{"compound": "indium gallium selenide (In3GaSe4)", "space_group": "#121", "method": "PW91", "formation enthalpy [eV atom⁻¹]": -0.5}
{"compound": "In", "space_group": "#229", "observed": "In (I4/mmm): volume 26.02 Å³/atom (diffraction)", "method": "r²SCAN", "V/N [Å³/atom]": 27}
{"compound": "AlInGa4As6", "space_group": "Cm", "system": "+2.4% biaxial strain in the (001) plane", "method": "PBEsol", "remark": "without LO-TO splitting", "ω_max(Γ) [cm-1]": 339}
{"compound": "zinc-blende AlAs", "system": "uniaxial strain ∥ [111]: -1.5%", "observed": "unstrained AlAs (F-43m): band gap 2.15 eV (300 K)", "method": "PBE", "computed band gap [eV]": 1.4}
{"compound": "cubic BaTiO3", "space_group": "#221", "system": "[110]–[001] shear strain: +0.75%", "method": "rigid-ion Morse (force field)", "lowest zone-center optical phonon frequency (negative if imaginary) [cm-1]": 189.5}
{"compound": "Bi2O2Se", "space_group": "I4/mmm", "system": "-1.5% uniaxial strain along [001]", "method": "PBEsol", "computed band gap [eV]": 0.3}
{"compound": "ScGe2GaTe5", "space_group": "#156", "method": "rev-vdW-DF2", "V/N [Å³/atom]": 28}
{"compound": "zinc scandium aluminum oxide (ZnScAlO4)", "space_group": "#74", "method": "MACE-MPA-0+D3(BJ) (machine-learned potential)", "lowest zone-center optical phonon frequency (negative if imaginary) [cm-1]": 124.9}
{"compound": "Mo2SeTe3", "space_group": "#156", "system": "under uniaxial strain of +1.5% in the [11-20] direction, other dimensions fixed", "method": "GLLB-SC", "computed min. direct gap [eV]": 0.989}
{"compound": "cinnabar-type CdTe", "space_group": "#152", "system": "(0001) biaxial strain, ε = -0.75%", "observed": "unstrained CdTe (cubic, F-43m): band gap 1.44 eV (direct)", "method": "r²SCAN0", "remark": "doubtful: the step to a band edge, which was taken from another method's bands, may not hold here", "computed min. direct gap [eV]": 1.937}
{"compound": "barium hafnium titanium oxide (Ba3HfTi2O9)", "space_group": "#25", "system": "(001) biaxial strain, ε = +1.6%", "method": "WC", "remark": "doubtful", "hole effective mass (harmonic mean over directions) [mₑ]": 1.221}
{"compound": "rubidium lithium sulfide (RbLiS2)", "space_group": "#156", "method": "PBEsol", "V/N [Å³/atom]": 26}
{"compound": "hafnium selenide (HfSe2)", "system": "free-standing 2D crystal, +0.8% equibiaxial in-plane strain", "method": "LDA", "valence band maximum below the vacuum level [eV]": 5.7}
{"compound": "copper bromide (CuBr)", "space_group": "#194", "observed": "CuBr (F-43m): volume 23.09 Å³/atom (diffraction)", "method": "MS2", "V/N [Å³/atom]": 22}
{"compound": "hexagonal CdSe", "system": "uniaxial strain ∥ [0001]: +2%", "observed": "unstrained CdSe (α, P63mc): band gap 1.74 eV (298 K)", "method": "GW (G₀W₀@PBE)", "computed min. direct gap [eV]": 1.220}
{"compound": "Ag-Cu-Ni-Sn compound Ag3CuNi2Sn2", "space_group": "#6", "system": "uniaxial strain ∥ [001]: -1%", "method": "PBEsol", "E_strain [meV per atom]": 0.598, "tension-positive uniaxial stress [GPa]": -1.145}
{"compound": "ZrGe2N4", "space_group": "#160", "method": "HSE06", "computed min. direct gap [eV]": 1.855}
{"compound": "SnSiO4", "space_group": "#5", "system": "uniaxial strain ∥ [100]: -1%", "method": "PBE", "lattice constant a [Å]": 5.266, "b lattice parameter [Å]": 9.452, "unit cell dimension c [Å]": 9.000, "density [g/cm^3]": 3.126, "average nearest-neighbor distance [Å]": 1.708, "shortest bond length from Si to its first coordination sphere [Å]": 1.622}
{"compound": "tin hafnium nitride (SnHf5N8)", "space_group": "#166", "system": "(0001) biaxial strain, ε = -1%", "method": "MACE-MPA-0 (machine-learned potential)", "V/N [Å³/atom]": 13}
{"compound": "lithium bismuth oxide (LiBiO2)", "space_group": "#99", "system": "(100) biaxial strain, ε = +4.5%", "method": "MACE-MPA-0+D3(BJ) (machine-learned potential)", "remark": "doubtful: the cell's symmetry or starting geometry may have kept it from a lower structure", "E_strain [meV per atom]": 1.388, "mean in-plane stress σ∥ (positive = tensile) [GPa]": 0.419}
{"compound": "Ag-Ni-Cu compound AgNiCu2", "space_group": "#99", "method": "PBEsol", "density [g/cm^3]": 9.818, "average nearest-neighbor distance [Å]": 2.500, "lattice constant a [Å]": 2.686, "unit cell dimension c [Å]": 6.883, "mean distance between the silver site and the 12 closest atoms [Å]": 2.681}
{"compound": "silver indium antimonide (Ag5In3Sb4)", "space_group": "#25", "method": "PBEsol", "formation enthalpy [eV atom⁻¹]": 0.1}
{"compound": "CdHg2Zn5S8", "space_group": "Pm", "method": "LDA", "lattice constant a [Å]": 6.767, "b lattice parameter [Å]": 3.853, "unit cell dimension c [Å]": 12.70, "density [g/cm^3]": 5.499, "average nearest-neighbor distance [Å]": 2.334, "conventional unit cell angle β [°]": 90.11}
{"compound": "ZrSn3S8", "system": "sheet", "method": "PBE", "electron affinity (EA) [eV]": 5.9}